Calculated properties

Compound & Symmetry & System & Functional & Remark & Result & experimental value \\
\hline
LaBi$_{2}$O$_{4}$I & P4/mmm, No. 123 & - & r2SCAN meta-GGA & - & shear modulus G 35 GPa; Young's modulus 90 GPa & - \\
LiLaAs$_{2}$ & P4/nmm, No. 129 & - & DFT (PBE) & - & volume 22 Å³/atom & - \\
Sr$_{3}$Os$_{2}$O$_{9}$ & R$\bar{3}$m, No. 166 & - & DFT (PBE) & - & ΔE$_{f}$ -1.9 eV/atom & - \\
La6AsTe2 & P-62m & - & DFT (PBE) & - & net spin moment 0.0 μB per atom & - \\
NaSmO$_{2}$ & I4$_{1}$/amd, No. 141 & - & r2SCAN meta-GGA & 4f moments left out & net spin moment 0.0 μB per atom & - \\
In$_{4}$SiS$_{4}$ & P$\bar{4}$2$_{1}$c, No. 114 & - & DFT (PBE) & - & net spin moment 0.0 μB per atom & - \\
TiSi & Cmmm & - & r2SCAN meta-GGA & - & ΔE$_{f}$ -0.5 eV/atom & TiSi (Pnma): formation enthalpy = -143 kJ/mol (mass spectrometry) \\
V3Fe2Si3N & P63/mcm & - & DFT (PBEsol) & - & net spin moment 0.2 μB per atom & - \\
K$_{2}$Mn$_{7}$S$_{8}$ & C2, No. 5 & - & r2SCAN meta-GGA & - & volume 26 Å³/atom & - \\
rhombohedral NaNbO$_{3}$ & R3c, No. 161 & - & r²SCAN+U & - & theoretical band gap 3.3 eV & NaNbO3 (Pbcm): band gap = 3.4 eV (approximate typical value) \\
NiCoO$_{3}$ & R3, No. 146 & transition: Curie & r²SCAN linear response & - & Curie-Weiss temperature from linear response 123 K; linear-response magnon bandwidth W 599 meV; spin wave stiffness coefficient calculated by the linear-response method 322 meV Å² & - \\
KCr(C$_{2}$O$_{4}$)$_{2}$·2H$_{2}$O & C2/m, No. 12 & - & r²SCAN+U+rVV10 & the magnetic order is undecided & net spin moment 0.0 μB per atom & - \\
Mn$_{2}$TiSi & Fm$\bar{3}$m, No. 225 & - & DFT (PBE) & - & maximum atomic magnetic moment μ$_{max}$ 1.14 μB; J$_{s}$ 0.48 T; Fermi-level spin polarization magnitude 94 %; E(lowest non-FM order) − E(FM) 43 meV per magnetic atom & - \\
Cs$_{2}$AgPS$_{4}$ & P$\bar{1}$, No. 2 & - & r²SCAN+rVV10 & - & ΔE$_{f}$ -0.9 eV/atom & - \\
CaPbLu2O5 & Cmcm & - & DD-r²SCANH with spin-orbit coupling & - & theoretical band gap 4.5 eV & - \\
MnGe$_{2}$F$_{6}$ & Ibam, No. 72 & - & r²SCAN+U & - & net spin moment 0.0 μB per atom & - \\
hexagonal BaCoO$_{3}$ & - & - & r2SCAN meta-GGA & - & volume 13 Å³/atom & BaCoO3 (P-6m2): volume = 13.11 Å³/atom (diffraction) \\
LiOH·H$_{2}$O & P2, No. 3 & - & r²SCAN+D4 & - & ΔE$_{f}$ -1.3 eV/atom & LiOH(H2O) (C2/m): formation enthalpy = -188.77 kcal/mol (single crystal, 298 K) \\
YNb$_{2}$Mo$_{2}$Fe$_{8}$ & P6/mmm, No. 191 & - & r2SCAN meta-GGA & the magnetic order is undecided & maximum atomic magnetic moment μ$_{max}$ 2.76 μB; J$_{s}$ 0.00 T; Fermi-level spin polarization magnitude 0.0 %; E(lowest non-FM order) − E(FM) -3.6 meV per magnetic atom & - \\
EuZn$_{5}$ & P6/mmm, No. 191 & - & r2SCAN meta-GGA & - & D$_{calc}$ 7.57 g/cm^3; decomposition energy (negative if stable) -23 meV atom⁻¹; E$_{coh}$ 1.88 eV/atom; DOS(E$_{F}$) 0.47 per eV per atom & - \\
Rb$_{4}$CoO$_{2}$F$_{3}$ & P4/nmm, No. 129 & double counting: following, kelvin: 600 & PBEsol+DMFT at 600 K & - & smaller of the magnetic-ion shares of the valence and conduction band edge states in DMFT, taken as 0 when no gap exists or a wide band sets it 89 % & - \\
Mn2TlSbTe & I41md & - & r2SCAN meta-GGA & - & D$_{calc}$ 6.16 g/cm^3; decomposition energy (negative if stable) 6 meV atom⁻¹; E$_{coh}$ 3.01 eV/atom & - \\
Cs$_{3}$LuCl$_{6}$ & P2$_{1}$/c, No. 14 & - & HSE06 hybrid DFT & - & theoretical smallest valence-to-conduction band separation at the same k-point 6.62 eV & - \\
Rb2BeCo2Se4 & P42/nnm & - & r2SCAN meta-GGA & - & ΔE$_{f}$ -0.8 eV/atom & - \\
LuFe$_{4}$Ga$_{8}$ & I4/mmm, No. 139 & - & r2SCAN meta-GGA & - & volume 15 Å³/atom & - \\
LiZnSb & F-43m & - & r2SCAN meta-GGA & - & D$_{calc}$ 5.05 g/cm^3; decomposition energy (negative if stable) 10 meV atom⁻¹; E$_{coh}$ 2.31 eV/atom & LiZnSb (GaGeLi type, P63mc): density = 5.222 g/cm³ \\
NpB$_{3}$ & R$\bar{3}$m, No. 166 & - & DFT (PBE) & - & net spin moment 0.0 μB per atom & - \\
TlCuMn$_{3}$S$_{4}$ & Cmme, No. 67 & - & r2SCAN meta-GGA & - & volume 23 Å³/atom & - \\
Cs5GdS4 & P-4m2 & - & DFT (PBE) & - & net spin moment 0.7 μB per atom & - \\
CdSO4 & R-3 & - & HSE06 hybrid DFT & - & theoretical smallest valence-to-conduction band separation at the same k-point 4.56 eV & - \\
GdTa$_{3}$C$_{4}$ & R$\bar{3}$m, No. 166 & - & r2SCAN meta-GGA & - & maximum atomic magnetic moment μ$_{max}$ 6.91 μB; J$_{s}$ 0.00 T; Fermi-level spin polarization magnitude 0.0 %; E(lowest non-FM order) − E(FM) -8 meV per magnetic atom & - \\
Cs$_{2}$Cr$_{2}$Cl$_{5}$F & Cc, No. 9 & - & r²SCAN+U+rVV10 & - & D$_{calc}$ 3.60 g/cm^3; decomposition energy (negative if stable) 20 meV atom⁻¹ & - \\